- B<sub>2</sub>AsN (space group P-4m2, No. 115): DFT-PBE shear modulus (Hill average) 167.9 GPa, Young's modulus (Hill average) 390.6 GPa, highest zone-centre vibration of the computed cell 940.0 cm⁻¹, energy of mixing from BN and BAs in the F-43m structure 724.9 meV/atom, Poisson's ratio (Hill average) 0.163, longitudinal speed of sound in a polycrystal 9.385 km/s
- KNaTe (space group P4/nmm, No. 129): DFT-PBEsol shear modulus (Hill average) 9.92 GPa, Young's modulus (Hill average) 25.20 GPa, elastic constant C11 33.71 GPa, elastic constant C12 6.54 GPa, elastic constant C13 13.42 GPa
- MgCdO2 (space group P4/mmm): DFT-PBEsol shear modulus (Hill average) 70.46 GPa, Young's modulus (Hill average) 182.8 GPa, highest zone-centre vibration of the computed cell 495.2 cm⁻¹, energy of mixing from CdO and MgO in the Fm-3m structure 137.6 meV/atom, Poisson's ratio (Hill average) 0.298, longitudinal speed of sound in a polycrystal 6.361 km/s
- AlBNAs (space group R3m, No. 160), -3% uniaxial strain along [0001]: DFT-PBEsol shear modulus (Hill average) 104.6 GPa, Young's modulus (Hill average) 259.4 GPa, elastic constant C11 344.0 GPa, elastic constant C12 76.72 GPa, elastic constant C13 68.79 GPa
- rock salt lead monoselenide (space group Fm-3m, No. 225): DFT-PBEsol shear modulus (Hill average) 30.31 GPa, Young's modulus (Hill average) 76.56 GPa, elastic constant C11 138.5 GPa, elastic constant C12 11.54 GPa, elastic constant C44 17.54 GPa [experiment: shear modulus = 25.3 GPa (300 K, from measured sound speeds, ultrasonic pulse-echo), Young's modulus = 65.2 GPa (rock salt, ultrasonic sound velocity), C11 = 123.7 GPa (rock salt, 298 K), C12 = 19.3 GPa (300 K), C44 = 15.91 GPa (298 K)]
- ordered Ba<sub>0.25</sub>Sr<sub>0.75</sub>S (space group Pm-3m, No. 221): PET-OMAD-S (machine-learned potential) shear modulus (Hill average) 29.65 GPa, Young's modulus (Hill average) 74.09 GPa, highest zone-centre vibration of the computed cell 228.2 cm⁻¹, energy of mixing from BaS and SrS in the Fm-3m structure 28.17 meV/atom, Poisson's ratio (Hill average) 0.250, longitudinal speed of sound in a polycrystal 4.772 km/s
- cubic dimagnesium silicide: DFT-PBEsol shear modulus (Hill average) 46.78 GPa, Young's modulus (Hill average) 109.9 GPa, elastic constant C11 119.3 GPa, elastic constant C12 24.67 GPa, elastic constant C44 46.41 GPa, Poisson's ratio (Hill average) 0.174 [experiment: shear modulus = 47.6 GPa (single crystal, isotropic average of measured single-crystal elastic constants), Young's modulus = 120 GPa (antifluorite), C11 = 121 GPa (300 K), C12 = 22 GPa (300 K), C44 = 46.4 GPa (sound velocities), Poisson's ratio = 0.18]
- rock salt potassium fluoride: PET-OMAD-S (machine-learned potential) shear modulus (Hill average) 17.92 GPa, Young's modulus (Hill average) 45.14 GPa, elastic constant C11 66.09 GPa, elastic constant C12 13.95 GPa, elastic constant C44 13.88 GPa, highest zone-centre vibration of the computed cell 195.6 cm⁻¹ [experiment: shear modulus = 16.88 GPa (rock salt, 298 K, Hill average of single-crystal constants, ultrasonic pulse), Young's modulus = 41 GPa, C11 = 64.9 GPa (single crystal, 300 K), C12 = 14.6 GPa (NaCl structure, single crystal, 298 K, adiabatic, ultrasonic), C44 = 12.32 GPa (cubic, single crystal, 295 K)]
- rock salt rubidium chloride, at 1 GPa: PET-OMAD-S (machine-learned potential) shear modulus (Hill average) 9.00 GPa, Young's modulus (Hill average) 23.70 GPa, elastic constant C11 50.74 GPa, elastic constant C12 6.85 GPa, elastic constant C44 4.46 GPa, Poisson's ratio (Hill average) 0.316 [experiment: RbCl (Fm-3m) at ambient pressure: shear modulus = 7.4 GPa (polycrystal, 298 K), Young's modulus = 19 GPa (polycrystal, 298 K), C11 = 37.4 GPa (single crystal, 295.75 K, Brillouin scattering), C44 = 4.66 GPa (single crystal, 304 K); RbCl (cubic, Fm-3m) at ambient pressure: Poisson's ratio = 0.29 (polycrystal, 293 K); RbCl (rock salt, Fm-3m) at ambient pressure: C12 = 6.1 GPa (single crystal)]
- strontium disilicide (space group R-3m, No. 166): PET-OMAD-S (machine-learned potential) shear modulus (Hill average) 39.42 GPa, Young's modulus (Hill average) 95.70 GPa, elastic constant C11 109.2 GPa, elastic constant C12 35.31 GPa, elastic constant C13 23.00 GPa, elastic constant C33 120.5 GPa
- Sc<sub>2</sub>InN<sub>3</sub> (space group I4/mmm, No. 139), +1.2% uniaxial strain along [001]: DFT-PBEsol shear modulus (Hill average) 130.1 GPa, Young's modulus (Hill average) 318.8 GPa, elastic constant C11 408.5 GPa, elastic constant C12 86.68 GPa, elastic constant C13 116.0 GPa
- Si<sub>2</sub>CSn (space group Fmm2, No. 42), +2% uniaxial strain along [001]: DFT-PBEsol shear modulus (Hill average) 52.34 GPa, Young's modulus (Hill average) 132.5 GPa, energy relative to the unstrained cell 3.229 meV/atom, uniaxial stress, positive in tension 2.903 GPa, Poisson's ratio (Hill average) 0.266, longitudinal speed of sound in a polycrystal 6.297 km/s
- ordered CdTe<sub>0.5</sub>S<sub>0.5</sub> (space group P-4m2, No. 115): DFT-PBEsol shear modulus (Hill average) 14.90 GPa, Young's modulus (Hill average) 40.65 GPa, highest zone-centre vibration of the computed cell 252.5 cm⁻¹, energy of mixing from CdTe and CdS in the F-43m structure 37.28 meV/atom, Poisson's ratio (Hill average) 0.365, longitudinal speed of sound in a polycrystal 3.578 km/s
- Hf2SiGeS2 (space group P-4m2): DFT-PBEsol shear modulus (Hill average) 98.00 GPa, Young's modulus (Hill average) 239.7 GPa, highest zone-centre vibration of the computed cell 371.6 cm⁻¹, energy of mixing from HfSiS and HfGeS in the P4/nmm structure 3.411 meV/atom, Poisson's ratio (Hill average) 0.223, longitudinal speed of sound in a polycrystal 5.601 km/s
- indium monoiodide (space group Cmcm, No. 63): PET-OMAD-S (machine-learned potential) shear modulus (Hill average) 9.87 GPa, Young's modulus (Hill average) 25.18 GPa, Poisson's ratio (Hill average) 0.275, longitudinal speed of sound in a polycrystal 2.339 km/s, transverse speed of sound in a polycrystal 1.303 km/s, elastic Debye temperature 132.7 K
- rock salt lithium bromide, at 10 GPa: DFT-PBE shear modulus (Hill average) 35.14 GPa, Young's modulus (Hill average) 89.32 GPa, elastic constant C11 124.0 GPa, elastic constant C12 35.43 GPa, elastic constant C44 30.08 GPa [experiment: LiBr (B1, Fm-3m) at ambient pressure: C11 = 39.29 GPa (single crystal, 298 K, adiabatic); LiBr (Fm-3m) at ambient pressure: C44 = 19.1 GPa (single crystal, 298 K); LiBr (NaCl structure, Fm-3m) at ambient pressure: shear modulus = 15.02 GPa (polycrystal, 298 K, Voigt-Reuss-Hill average of single-crystal constants, from single-crystal elastic constants), Young's modulus = 37.67 GPa (polycrystal, 298 K, Voigt-Reuss-Hill average of single-crystal constants, from single-crystal elastic constants), C12 = 18.7 GPa (single crystal, 298 K, adiabatic, ultrasonic)]